[r2SCAN] Ca2HfS2Se2 in I4/mmm: cell volume per atom = 25.5 A^3/atom
[r2SCAN+D3(BJ)-ATM] Y4CGa2 in I4/mmm: cell volume per atom = 23.8 A^3/atom
[PBEsol] KLiMnO2 in C2/m, spins alternating (010) planes: total magnetic moment per atom = 0.00 μB/atom
[r2SCAN] delta′-Ti2N, -1.2% uniaxial strain along [001]: average transverse strain = 0.219 %
[r2SCAN] fergusonite YNbO4 in C2/c, +2.25% shear strain between [100] and [010]: hole effective mass (harmonic mean over directions) = 1.829 m₀, strain energy per atom = 1.128 meV per atom, shear stress = 1.269 GPa
[optPBE-vdW] V3IrRh in I4mm (remark: doubtful: it includes the strain energy of another functional's geometry): configurational energy (Cmmm ordering taken as zero) = 2.702 meV per atom
[PET-OMAD-S (machine-learned potential)] MgCdGe in F-43m: formation energy = -0.12 eV atom⁻¹
[HSE06] BaPtIrGa2 in I-4m2: calculated band-gap energy = 0.00 eV
[HSE06] Cd2OSe in P4/nmm: calculated minimum vertical band gap = 0.957 eV
[r2SCAN] Cu2SnSiP4 in Fmm2: cell volume per atom = 19.3 A^3/atom
[SCAN0] SiSe2 in I-42d: calculated minimum vertical band gap = 4.051 eV
[SCAN] RuAgF6 in R-3, -2.4% uniaxial strain along [0001] (remark: doubtful: the run may have ended in a false, metastable or unconverged electronic or spin state): largest single-site spin moment (m_max) = 0.373 μB
[r2SCAN] β-FeSi2, at 2 GPa: hole effective mass (harmonic mean over directions) = 0.262 m₀; vs experimental value: FeSi2 (Cmce) at ambient pressure: hole mass = 0.9 m_e (multi-band fit to Udono's measured conductivity)
[MVS] Ta5NbMo6 in Immm, -4.5% biaxial strain in the (100) plane: mean density of states in a window of roughly ±0.4 eV centred on E_F = 0.644 states/eV per atom
[PBEsol] HfZr2Pt2NiAl3 in Imm2 (remark: doubtful: the cells may differ in a second way, such as a distortion that only some of them made, so their differences needn't come from the stated change): configurational energy (Amm2 ordering taken as zero) = -7.859 meV per atom
[LDA] ZrCu2Sn in P6_3/mmc: mean density of states in a window of roughly ±0.2 eV centred on E_F = 0.254 states/eV per atom